DFT results

| crystal | space group | system | method | volume [Å3/atom] | measured |
|---|---|---|---|---|---|
| MgHfN2 | R-3m | - | GGA-PBEsol | 11.0 | - |
| Ta2AuMg | P4/mmm, #123 | - | HSEsol | 17.6 | - |
| Zn2Pb2BiAsSb2 | P1 | - | r2SCAN+rVV10 | 31.4 | - |
| SnO2 | Ibam | at 6 GPa | PET-MAD-S 1.6+D3(BJ) (machine-learned potential) | 12.8 | SnO2 (P42/mnm) at ambient pressure: volume 11.92 Å³/atom (diffraction) |
| Ge3O4 | P21/c | +1.5% uniaxial strain along [001] | r2SCAN+rVV10 | 12.8 | - |
| La3TeS2 | P-3m1 | - | r2SCAN+SOC | 28.2 | - |
| PtNiIrAl3 | P4mm | - | GGA-PBEsol | 13.2 | - |
| CuO | P4_2/mmc, #131 | - | r²SCAN | 10.7 | CuO (C2/c): volume 10.13 Å³/atom (diffraction) |